First-principles data

With r2SCAN+rVV10, we obtain for AgNi4Sn (F-43m, #216) a mean atomic volume of 12.9 Å³ per atom. Calculations on LaTeSe2O (P4/nmm, #129) with SevenNet-l3i5 (machine-learned potential) yield a mean atomic volume of 24.3 Å³ per atom. With HSE06, we obtain for SnNbAsO6 (P312) a mean atomic volume of 11.7 Å³ per atom. With r²SCAN, we obtain for PbGe2Si3N8 (R-3m, #166) a mean atomic volume of 9.9 Å³ per atom. Calculations on SrCuIn2Ge (I4mm, #107) with r2SCAN+SOC yield a mean atomic volume of 22.9 Å³ per atom. Calculations on SrCaS4 (P2/c) with PBEsol yield a mean atomic volume of 23.7 Å³ per atom. Calculations on CsKScBiTe4 (P2/m, #10) with LDA yield a mean atomic volume of 34.1 Å³ per atom. With PET-OMat-S (machine-learned potential), we obtain for Ti2Rh4SiGe (Cmmm, #65) a mean atomic volume of 14.1 Å³ per atom. With TPSS, we obtain for Sc4AgAl3 (Pmmm, #47) a mean atomic volume of 19.3 Å³ per atom. With PBEsol, we obtain for Ti3TaNb2Mn3Ru3 (Cmm2) a mean atomic volume of 14.0 Å³ per atom. Calculations on KInO2 (P6_3/mmc, #194) (+2% equibiaxial strain in (11-20)) with MACE-MPA-0 (machine-learned potential) yield a mean atomic volume of 15.6 Å³ per atom. With WC, we obtain for Pt5GaP (P4/mmm, #123) a mean atomic volume of 15.0 Å³ per atom. Calculations on Ga4Te2SeS (R3m, #160) with HSE06+D3 yield a mean atomic volume of 27.0 Å³ per atom. Calculations on AgBr3 (R-3m, #166) with r²SCAN yield a mean atomic volume of 31.4 Å³ per atom. Calculations on InSbO3 (R3m, #160) (at 4.5 GPa) with PBEsol yield a mean atomic volume of 14.9 Å³ per atom. Calculations on TlAlSSe (Pm, #6) with vdW-DF-cx yield a mean atomic volume of 26.8 Å³ per atom. With PBEsol, we obtain for ilmenite-type magnesium metagermanate a mean atomic volume of 9.8 Å³ per atom. When MgGeO3 (R-3) is measured, the volume is 9.67 Å³/atom (diffraction). With HSE06, we obtain for BaS3 (P-421m) (+1% biaxial strain in the (001) plane) a mean atomic volume of 25.4 Å³ per atom. When unstrained BaS3 (P21212) is measured, the volume is 24.16 Å³/atom (diffraction). With PBEsol, we obtain for AuCuZnAl (P4mm, #99) a mean atomic volume of 14.1 Å³ per atom. With HSE06, we obtain for TiAu4 (I4/m, #87) a mean atomic volume of 16.9 Å³ per atom. Calculations on GaAl2N3 (P-3m1, #164) (at 8 GPa) with LDA yield a mean atomic volume of 8.2 Å³ per atom. With r2SCAN+D3(BJ), we obtain for MgY3O (Pmmm, #47) a mean atomic volume of 22.9 Å³ per atom. With r²SCAN, we obtain for Zn9Li (P4/mmm, #123) a mean atomic volume of 14.4 Å³ per atom. Calculations on HfNb2N (P4/nmm, #129) with r2SCAN+SOC yield a mean atomic volume of 15.1 Å³ per atom. With PET-MAD-S 1.6 (machine-learned potential), we obtain for Si5Sn (I-4m2, #119) a mean atomic volume of 22.3 Å³ per atom. With HSE06, we obtain for Sc2AlN3 (I4/mmm, #139) (uniaxial [001] strain of +1.5%) a mean atomic volume of 10.5 Å³ per atom. With HSE06, we obtain for zinc aluminate spinel (Fd-3m, #227) (uniaxial [110] strain of -1.5%) a mean atomic volume of 9.4 Å³ per atom. Experiment gives unstrained ZnAl2O4 (Fd-3m) a volume of 9.46 Å³/atom (diffraction). With GFN1-xTB (tight binding), we obtain for ordered In0.5Al0.5P (P-4m2, #115) (at 1.5 GPa) a mean atomic volume of 23.3 Å³ per atom. Calculations on ordered Sn0.125Si0.875 (Amm2, #38) (uniaxial [001] strain of +2.25%) with PBEsol yield a mean atomic volume of 21.8 Å³ per atom. Calculations on titanium trisulfide (P2_1/m, #11) with BEEF-vdW yield a mean atomic volume of 20.0 Å³ per atom. In experiments on it, the volume is 18.12 Å³/atom (293 K, diffraction). Calculations on ordered In0.8Al0.2Sb (R3m, #160) with PBEsol yield a mean atomic volume of 33.5 Å³ per atom. With HSE06, we obtain for Cu2Ag5 (C2/m, #12) a mean atomic volume of 16.2 Å³ per atom.